Q: What does r²SCAN give for monoclinic ordered Sn0.5Ge0.5 in #12 (+1.6% isotropic strain within the (001) plane)?
A: The cell volume per atom is 29.3 Å³/atom.

Q: What does GGA-PBEsol give for orthorhombic BaIrO2 (barium iridium oxide) in #63 (+2% isotropic strain within the (010) plane)?
A: The cell volume per atom is 17.3 Å³/atom.

Q: What does rVV10 give for triclinic C6H2B2Cl2Se4 in #2 (under 2 GPa)?
A: The cell volume per atom is 16.6 Å³/atom.

Task: estimate the MS2 result for trigonal germanium diselenide in #152.
Answer: cell volume per atom 27.0 Å³/atom

Q: What does rev-vdW-DF2 give for orthorhombic SnClI in #62 (+0.5% strain applied along the [010] axis)?
A: The cell volume per atom is 31.1 Å³/atom.

Q: What does PET-OMat-S+D3(BJ) (machine-learned potential) give for In6TeSe2S3 in P3m1?
A: The cell volume per atom is 28.7 Å³/atom.

Q: What does r²SCAN give for CSi5 in R32?
A: The cell volume per atom is 16.3 Å³/atom.

Task: estimate the OFR2 result for hexagonal intermetallic Ni3Sn in #194 (under 8 GPa).
Answer: cell volume per atom 12.0 Å³/atom
In experiments on Ni3Sn (P63/mmc) at ambient pressure, the volume is 12.89 Å³/atom (diffraction).